Simulation summary

We ran PET-MAD-S 1.6 (machine-learned potential) on Pd3Ti2 [Cmcm] and found that its cell volume per atom is 15.4 Å3/atom. Measurements on Pd3Ti2 (Cmcm) find a volume of 15.33 Å³/atom (diffraction). When ZnCdMgSeS2 [C2] is calculated with LDA, the cell volume per atom is 22.8 Å3/atom. When IrTa [I4_1/amd] is calculated with r²SCAN+rVV10, the cell volume per atom is 15.8 Å3/atom. In experiments on IrTa (Pmma), the volume is 15.47 Å³/atom (diffraction). When Cd5S4Se [R-3m] is calculated with r2SCAN, the cell volume per atom is 20.8 Å3/atom.